Pd4Zn2GaSn (space group P4/mmm), Ni substituting for Zn (14-fold site), 1 in 8 / HSE06 / DOS within ~0.4 eV of EF: 0.283 states/eV per atom
LaSc2Al3(110) slab (space group P4/mmm, No. 123), 7.3 Å film / LDA (remark: doubtful: it includes the strain energy of another functional's geometry) / γ_surf: 1.36 J/m2
B4 MgS(11-20) slab, 6.0 Å film / HSE06 / ionization potential (IP): 6.86 eV
orthorhombic Sb2S3 / HSE06 / theoretical largest spacing between adjacent energy levels near the Fermi level: 1.820 eV / theoretical energy gap between occupied and unoccupied states: 1.820 eV [lab value: band gap = 1.71 eV (stibnite, orthorhombic, powder, UV-vis reflectance)]
FeCoNi2 (space group P-3m1), neutral Fe vacancy, 36-atom cell / r2SCAN / average outward movement of the atoms coordinating the defect site: -0.042 Å / maximum change in position of a host atom: 0.060 Å
SrSc2In3 (space group P4/mmm), (101) surface, 10.4 Å film / r2SCAN / DOS within ~0.2 eV of EF: 0.618 states/eV per atom
SrScAgSSe2(110) slab (space group Cmcm, No. 63), 7.7 Å film / HSE06 / γ_surf: 0.51 J/m2
CuNiO2 (space group P63/mmc, No. 194), manganese atom occupying a nickel lattice site, 1 in 8 / PBEsol / DOS within ~0.4 eV of EF: 0.464 states/eV per atom / spin polarisation in the vicinity of the Fermi level: 59.58 % / total spin magnetic moment of the cell: 10.95 Bohr magnetons / maximum local spin moment: 2.797 Bohr magnetons